Calculated properties

Task: estimate the r²SCAN result for cubic Na2S(111) (3.8 Å film).
Answer: computed Eg (direct) 2.849 eV

Q: What does PBE+D3(BJ) give for Ca_Sc in ScAgP2S6 (P-31c) (1 in 4) (remark: doubtful)?
A: The net spin magnetisation per cell is 0.967 Bohr magnetons.

Task: estimate the r²SCAN result for IrCo3Si4 (R3).
Answer: formation energy per atom -0.50 eV per atom

Q: What does rev-vdW-DF2 give for a two-dimensional structure of SnPtS4 (C2/m) (1 layer)?
A: The computed band gap is 1.17 eV.

Q: What does MS2 give for Nb_Hf (site 2 of 3) in Hf3ZrS7Se (P1) (1 in 6) (remark: doubtful)?
A: The net spin magnetisation per cell is 1 Bohr magnetons and the max. atomic spin moment ms is 0.696 Bohr magnetons.

Q: What does WC give for rosiaite-type PbSb2O6(11-20) (5.4 Å film)?
A: The computed band gap is 2.37 eV.
In the lab, bulk PbSb2O6 (P-31m) shows a band gap of 3.54 eV (powder, UV-vis diffuse reflectance).

Q: What does r²SCAN give for SrGa2H2 (P-3m1)?
A: The density of states within about 0.4 eV of the Fermi energy is 0.041 states/eV per atom.

Q: What does r2SCAN+rVV10 give for Ga_Zn (site 1 of 3) in Mg3Zn3S5Se (P3m1) (1 in 12) (remark: doubtful: it includes the strain energy of another functional's geometry)?
A: The substitutional energy is 1.67 eV.

Q: What does PET-OMAD-S+D3(BJ) (machine-learned potential) give for In5P4Sb (R3m)?
A: The formation energy per atom is -0.09 eV per atom.

Q: What does PBEsol give for InBi(100) (P4/nmm) (9.9 Å film) (remark: doubtful)?
A: The density of states within about 0.2 eV of the Fermi energy is 0.402 states/eV per atom.

Task: estimate the PBEsol result for Sb2Te3(010) (Immm) (12.5 Å film).
Answer: surface energy per unit area 0.23 J/m^2

Q: What does PW91 give for In substituting for Sn in SnGe7 (P3m1) (1 in 4)?
A: The computed highest occupied to lowest unoccupied eigenvalue gap is 0.000 eV.

Task: estimate the PBEsol result for v_Si^0 (site 1 of 2) in WSiC2 (P3m1) (32-atom cell, from the pure elements).
Answer: formation energy E_f 6.01 eV

Task: estimate the PBE result for a two-dimensional structure of Na2ReI4Br2.
Answer: net magnetization 0.33 μB per atom

Task: estimate the PBE result for a two-dimensional structure of Bi2Te3 (R-3m) (3 layers).
Answer: electron affinity (EA) 4.44 eV
As measured, Bi2Te3 (R-3m) has an electron affinity of 5.2 eV.

Q: What does PBEsol give for the (11-20) surface of YAl2Ge2 (P-3m1) (6.4 Å film)?
A: The average nearest-neighbor distance ⟨dNN⟩ is 2.615 Å, the slab thickness between the outermost nuclei is 4.618 Å and the separation of the closest pair of atoms is 2.533 Å.

Task: estimate the r²SCAN result for Al substituting for Fe in LaFe4P12 (Im-3) (25% Al).
Answer: density of states within about 0.4 eV of the Fermi energy 0.094 states/eV per atom

Q: What does revPBE give for CuAu-ordered AlGaN2 (P-4m2)?
A: The atomic volume is 11.6 A^3/atom.

Task: estimate the WC result for As_i^0 in Al4As3P (P-43m) (64-atom cell).
Answer: net spin magnetisation per cell 1 Bohr magnetons and max. atomic spin moment ms 0.511 Bohr magnetons

Q: What does PBEsol give for AuAg2(10-11) (P-3m1) (7.2 Å film)?
A: The density of states within about 0.2 eV of the Fermi energy is 0.338 states/eV per atom.

Q: What does PBEsol give for Sc2AlN3 (C2/m)?
A: The effective mass of electrons is 0.20 mₑ.

Task: estimate the r²SCAN result for ZrVP(001) (Pnma) (15.6 Å film) (remark: doubtful: it includes the strain energy of another functional's geometry).
Answer: surface energy per unit area 2.38 J/m^2

Q: What does SCAN give for Lu2IrAgBi2 (R3m)?
A: The density of states within about 0.4 eV of the Fermi energy is 0.131 states/eV per atom.

Task: estimate the r²SCAN result for P_B in YRu3B2 (P6/mmm) (25% P).
Answer: unit-cell parameter a 5.566 Å, c-axis length 3.070 Å, average distance from the dopant site to its 6 nearest neighbors 2.275 Å and change in average atomic volume 4.816 %